First-principles data

| Crystal | Symmetry | Functional | Computed direct gap Eg^dir [eV] | experiment |
|---|---|---|---|---|
| tetragonal Na3PS4 | P-421c | HSE06 | 3.38 | band gap 4.05 eV (powder, UV-vis diffuse reflectance) |